Simulation summary

r²SCAN shifted to the HSE06 gap predicts that monoclinic Ce₂OC₂N₄ [C2/c] has a long-wavelength refractive index of 1.98, an ion-clamped dielectric constant of 3.93, a n(589 nm) of 2.02, a long-wavelength Δn of 0.283, a birefringence value (Δn) at λ = 589 nm of 0.296 and an Abbe number Vd of 38.
r²SCAN+U shifted to the HSE06 gap gives orthorhombic MoNaH₂F₈ [Cccm] a long-wavelength refractive index of 1.51, an ion-clamped dielectric constant of 2.27, a n(589 nm) of 1.53, a long-wavelength Δn of 0.025, a birefringence value (Δn) at λ = 589 nm of 0.027 and a photon energy at which the direct absorption coefficient reaches 1 μm⁻¹ of 5.32 eV.
r²SCAN shifted to the HSE06 gap predicts that triclinic lanthanum borate (LaBO₃) [P-1] has a long-wavelength refractive index of 1.79, an ion-clamped dielectric constant of 3.20, a n(589 nm) of 1.81, a long-wavelength Δn of 0.097, a birefringence value (Δn) at λ = 589 nm of 0.101 and an Abbe number Vd of 58. In experiments on LaBO3 (Pnma), the refractive index is 1.8 (powder, at 589 nm, least principal value, grain immersion in white light).
r²SCAN+U shifted to the HSE06 gap predicts that CsUI6 [R-3] has a long-wavelength refractive index of 2.15, an ion-clamped dielectric constant of 4.61, a n(589 nm) of 2.19, a long-wavelength Δn of 0.027, a birefringence value (Δn) at λ = 589 nm of 0.498 and a photon energy at which the direct absorption coefficient reaches 1 μm⁻¹ of 1.89 eV.
r²SCAN+rVV10 shifted to the HSE06 gap gives trigonal CeNaRbBr₆ [P-31c] a long-wavelength refractive index of 1.80, an ion-clamped dielectric constant of 3.26, a n(589 nm) of 1.92, a long-wavelength Δn of 0.002, a birefringence value (Δn) at λ = 589 nm of 0.002 and a photon energy at which the direct absorption coefficient reaches 1 μm⁻¹ of 2.83 eV.
r²SCAN+U shifted to the HSE06 gap gives tetragonal U₂CaCs₂O₇ [I4/mmm] a long-wavelength refractive index of 1.93, an ion-clamped dielectric constant of 3.73, a n(589 nm) of 1.97, a long-wavelength Δn of 0.077, a birefringence value (Δn) at λ = 589 nm of 0.080 and an Abbe number Vd of 33.
r²SCAN shifted to the HSE06 gap gives monoclinic Re₂LiRbO₈ [C2/m] a long-wavelength refractive index of 1.80, an ion-clamped dielectric constant of 3.24, a n(589 nm) of 1.84, a long-wavelength Δn of 0.033, a birefringence value (Δn) at λ = 589 nm of 0.035 and an Abbe number Vd of 31.
r²SCAN shifted to the HSE06 gap + SOC predicts that monoclinic PbS₃ [P2₁/m] has a long-wavelength refractive index of 3.51, an ion-clamped dielectric constant of 12.4, a n(589 nm) of 3.49, a long-wavelength Δn of 0.692, a birefringence value (Δn) at λ = 589 nm of 0.224 and a photon energy at which the direct absorption coefficient reaches 1 μm⁻¹ of 0.70 eV.
r²SCAN+rVV10 shifted to the HSE06 gap gives rhombohedral BiLuSe₃ [R3m] a long-wavelength refractive index of 3.22, an ion-clamped dielectric constant of 10.4, a n(589 nm) of 3.97, a long-wavelength Δn of 0.141, a birefringence value (Δn) at λ = 589 nm of 0.443 and a photon energy at which the direct absorption coefficient reaches 1 μm⁻¹ of 1.70 eV.
r²SCAN+rVV10 shifted to the HSE06 gap predicts that Zn3BeTe4 [I-42m] has a long-wavelength refractive index of 2.70, an ion-clamped dielectric constant of 7.31, a n(589 nm) of 2.93, a long-wavelength Δn of 0.009, a birefringence value (Δn) at λ = 589 nm of 0.013 and an Abbe number Vd of 9.6.
r²SCAN+rVV10 shifted to the HSE06 gap predicts that trigonal Ra₃Sb₂S₈ [P-3m1] has a long-wavelength refractive index of 2.26, an ion-clamped dielectric constant of 5.11, a n(589 nm) of 2.38, a long-wavelength Δn of 0.051, a birefringence value (Δn) at λ = 589 nm of 0.026 and a photon energy at which the direct absorption coefficient reaches 1 μm⁻¹ of 2.70 eV.
r²SCAN+U+rVV10 shifted to the HSE06 gap predicts that triclinic C₄H₁₄N₂O₁₀S₂V [P-1] has a long-wavelength refractive index of 1.60, an ion-clamped dielectric constant of 2.56, a n(589 nm) of 1.61, a long-wavelength Δn of 0.063, a birefringence value (Δn) at λ = 589 nm of 0.068 and an Abbe number Vd of 66.
r²SCAN shifted to the HSE06 gap predicts that Zn3P2S8 [P-4n2] has a long-wavelength refractive index of 2.30, an ion-clamped dielectric constant of 5.31, a n(589 nm) of 2.40, a long-wavelength Δn of 0.039, a birefringence value (Δn) at λ = 589 nm of 0.035 and an Abbe number Vd of 19.
r²SCAN shifted to the HSE06 gap + SOC predicts that rhombohedral BiFrF₆ [R-3] has a long-wavelength refractive index of 1.55, an ion-clamped dielectric constant of 2.39, a n(589 nm) of 1.57, a long-wavelength Δn of 0.004, a birefringence value (Δn) at λ = 589 nm of 0.002 and an Abbe number Vd of 40.
r²SCAN shifted to the HSE06 gap gives tetragonal BiCmO₂Cl₂ [P4mm] a long-wavelength refractive index of 2.21, an ion-clamped dielectric constant of 4.90, a n(589 nm) of 2.28, a long-wavelength Δn of 0.072, a birefringence value (Δn) at λ = 589 nm of 0.077 and an Abbe number Vd of 26.
r²SCAN shifted to the HSE06 gap predicts that Sr2H3Br [P-3m1] has a long-wavelength refractive index of 1.96, an ion-clamped dielectric constant of 3.83, a n(589 nm) of 2.03, a long-wavelength Δn of 0.051, a birefringence value (Δn) at λ = 589 nm of 0.072 and an Abbe number Vd of 17.